Calculated properties

| crystal | space group | functional | theoretical band gap [eV] | measured |
|---|---|---|---|---|
| orthorhombic VRb₂Cl₄ | Cmcm, no. 63 | r2SCAN+rVV10 | 2.67 | - |
| NaPbSbTe3 | Pmn21 | HSE06 | 0.89 | - |
| rhombohedral BaSbO₃ | R3̄, no. 148 | DD-r2SCANH with spin-orbit coupling | 1.92 | BaSbO3 (breathing-distorted cubic perovskite, Fm-3m): smallest direct gap = 2.54 eV (powder, 300 K, diffuse reflectance spectroscopy) |
| trigonal Hf₃Tl₂Se₄Br₆ | P3̄, no. 147 | HSE06 | 1.19 | - |
| orthorhombic Te₂SO₇ | Pmn2₁, no. 31 | HSE06 | 4.96 | - |
| trigonal Y₂GeIBr | P3m1, no. 156 | HSE06 | 0.51 | - |
| braggite (Pt₃PdS₄) | - | HSE06 | 0.88 | - |
| tetragonal AgReO₄ (silver perrhenate) | I4̄2m, no. 121 | r2SCAN | 2.12 | - |